Simulation summary

Crystal & Symmetry & System & Functional & Remark & Result & expt. \\
\hline
ruthenium aluminide & R$\bar{3}$m & neutral vacancy on the Ru sublattice (V$_{\mathrm{Ru}}$), under +1% of biaxial strain in the (111) plane, 32-atom cell & revPBE & - & electronic DOS in a window of about ±0.4 eV centered on the Fermi energy 0.724 states/eV per atom & - \\
D03 Fe$_3$Co & - & (110) facet, 4.0 Å film & r²SCAN+rVV10 & - & WF 4.7 eV & - \\
Fe$_3$Sn & P6$_3$/mmc & - & LDA & - & electronic DOS in a window of about ±0.4 eV centered on the Fermi energy 0.833 states/eV per atom; spin polarisation of the electronic states near the Fermi level -25.70 %; highest spin moment of any atom 2.208 μB & ordered moment = 2.27 μB (D0_19, for Fe, 77 K) \\
TaW & P2/m & - & r2SCAN & - & shortest interatomic contact 2.723 Å & - \\
Pb$_2$SeS & P4/mmm & - & rSCAN & - & calculated energy gap 0.5 eV & PbS0.5Se0.5 (alloy, Fm-3m): band gap = 0.33 eV (300 K) \\
rutile titanium dioxide & P4$_2$/mnm & neutral H at an interstitial site (H$_{\mathrm{i}}$), 24-atom cell, Ti-rich & PBEsol & - & formation energy 0.2 eV & - \\
Ta$_6$AlSiC$_4$ & P$\bar{6}$m2 & As incorporated on the Si sublattice (As$_{\mathrm{Si}}$), 1 in 4 & PET-OMAD-S (machine-learned potential) & - & substitution energy 0.2 eV & - \\
bcc niobium & - & (110) facet, 18.5 Å film & PBEsol & - & calculated energy gap 0.0 eV & bulk Nb (Im-3m): band gap = 0 eV (a metal, no gap) \\
ZrTiS2Se2 & P3m1 & under -3% of biaxial strain in the (0001) plane & PBE+D3(BJ) & - & cell length a 3.456 Å; lattice parameter c 11.74 Å & - \\
Ge$_2$Sc$_2$S$_5$ & P$\bar{3}$m1 & - & LAK & doubtful: it includes the strain energy of another functional's geometry & E$_f$ -1.2 eV atom⁻¹ & - \\
TaSiC2 & P3m1 & As substituting for C (next to 1 Si and 3 Ta), 1 in 16 & LDA & doubtful: it includes the strain energy of another functional's geometry & substitution energy 1.7 eV & - \\
Cs$_2$Rb & Fmmm & - & PBEsol & - & calculated energy gap 0.0 eV & - \\
SnSi2GeO8 & P2 & - & PBEsol & - & hole effective mass m$_h$* harmonically averaged over directions 1.786 mₑ; Hill-averaged shear modulus G$_H$ 131.1 GPa; polycrystalline Young's modulus (Hill) 335.4 GPa; highest Γ-point phonon frequency of the simulation cell 837.5 cm⁻¹; excess enthalpy over a mechanical mixture of P2 SnGe$_3$O$_8$ and P2 SnSi$_3$O$_8$ 11.92 meV per atom; Poisson's ratio (Voigt–Reuss–Hill average) 0.279 & - \\
W2MoS5Se & Cm & sheet, 2 layers & PET-OMat-S+D3(BJ) (machine-learned potential) & - & cleavage energy 0.5 J/m^2 & - \\
Ta$_2$WSi$_6$ & C222 & (001) facet, 19.6 Å film & r2SCAN & - & WF 4.0 eV & - \\
GaAlTeO$_6$ & P$\bar{4}$2$_1$m & (100) facet, 6.9 Å film & SevenNet-l3i5 (machine-learned potential) & - & surface energy σ 1.1 J/m^2 & - \\